Simulation summary

crystal & symmetry & case & experiment & theory & result \\
\hline
Hf2ZrCN2 & I4mm, No. 107 & - & - & GGA-PBEsol & unit-cell parameter a 3.212 Å; unit-cell parameter c 13.71 Å; ρ 11.46 g/cm^3; average nearest-neighbor distance 2.258 Å \\
kochkarite (PbBi4Te7) & P-3m1, No. 164 & -0.75% biaxial strain in the (0001) plane & unstrained PbBi4Te7 (kochkarite, P-3m1): density = 7.94 g/cm³ (measured specific gravity, natural mineral); unstrained PbBi4Te7 (GeSb4Te7 type, trigonal, P-3m1): a = 4.44 Å (cell with tripled c axis) & PBE+D3(BJ) & unit-cell parameter a 4.376 Å; unit-cell parameter c 24.01 Å; ρ 8.075 g/cm^3; average nearest-neighbor distance 3.110 Å; smallest first-neighbour distance of bismuth 3.059 Å; d_max from Bi to its first coordination shell 3.237 Å \\
SiO2 & P6522 & +0.75% uniaxial strain along [0001] & unstrained SiO2 (hexagonal quartz-like): density = 2.65 g/cm³ & GGA-PBEsol & unit-cell parameter a 7.314 Å; unit-cell parameter c 7.101 Å; ρ 1.820 g/cm^3; average nearest-neighbor distance 1.612 Å; smallest first-neighbour distance of oxygen 1.612 Å; d_max from O to its first coordination shell 1.613 Å \\
Pr2CuO4 & I4/mmm, No. 139 & - & a = 3.961, c = 12.22 Å (298 K, powder XRD) & GGA-PBEsol & unit-cell parameter a 3.911 Å; unit-cell parameter c 11.70 Å; ρ 7.596 g/cm^3; average nearest-neighbor distance 2.158 Å \\
ZrSnSSe3 & P3m1, No. 156 & -1.2% biaxial strain in the (0001) plane & - & r2SCAN+D3(BJ) & unit-cell parameter a 3.730 Å; unit-cell parameter c 12.34 Å; ρ 5.348 g/cm^3; average nearest-neighbor distance 2.645 Å; smallest first-neighbour distance of selenium 2.685 Å; d_max from Se to its first coordination shell 2.693 Å \\
ordered Mg0.25Zn0.75O & P3m1, No. 156 & -1.2% biaxial strain in the (11-20) plane & - & GGA-PBEsol & unit-cell parameter a 3.228 Å; unit-cell parameter c 10.22 Å; ρ 5.054 g/cm^3; average nearest-neighbor distance 1.964 Å; smallest first-neighbour distance of magnesium 1.954 Å; d_max from Mg to its first coordination shell 1.979 Å \\
ThCN & C2/m, No. 12 & - & - & r²SCAN & unit-cell parameter a 7.005 Å; b-axis lattice constant 3.966 Å; unit-cell parameter c 7.352 Å; ρ 8.421 g/cm^3; average nearest-neighbor distance 1.992 Å; lattice parameter β (conventional cell) 94.67 degrees \\
Si3GeSn2 & F222, No. 22 & - & - & r²SCAN & unit-cell parameter a 2.987 Å; b-axis lattice constant 7.233 Å; unit-cell parameter c 22.20 Å; ρ 5.459 g/cm^3; average nearest-neighbor distance 2.644 Å \\
anhydrite (CaSO4) & Cmcm, No. 63 & +1.6% uniaxial strain along [100] & CaSO4 (Cmcm): a = 6.992, b = 6.24, c = 6.999 Å (diffraction, on the paper's own axes); unstrained CaSO4 (Cmcm): density = 3 g/cm³ (298 K) & r²SCAN & unit-cell parameter a 7.110 Å; b-axis lattice constant 6.186 Å; unit-cell parameter c 7.006 Å; ρ 2.934 g/cm^3; average nearest-neighbor distance 1.621 Å; smallest first-neighbour distance of sulfur 1.475 Å \\
SrAl2HfO6 & P4/mmm, No. 123 & at 3 GPa & - & GGA-PBE & unit-cell parameter a 3.700 Å; unit-cell parameter c 7.416 Å; ρ 6.805 g/cm^3; average nearest-neighbor distance 1.988 Å; smallest first-neighbour distance of hafnium 2.451 Å; d_max from Hf to its first coordination shell 2.616 Å \\
ordered MoS0.25Se1.75 & Pm, No. 6 & - & - & rev-vdW-DF2 & unit-cell parameter a 5.688 Å; b-axis lattice constant 3.285 Å; unit-cell parameter c 12.96 Å; ρ 6.642 g/cm^3; average nearest-neighbor distance 2.506 Å; lattice parameter β (conventional cell) 90.01 degrees \\
Zr2TiVSi4 & Pmm2, No. 25 & at 9 GPa & - & r²SCAN & unit-cell parameter a 3.579 Å; b-axis lattice constant 7.266 Å; unit-cell parameter c 4.704 Å; ρ 5.343 g/cm^3; average nearest-neighbor distance 2.533 Å; smallest first-neighbour distance of vanadium 2.464 Å \\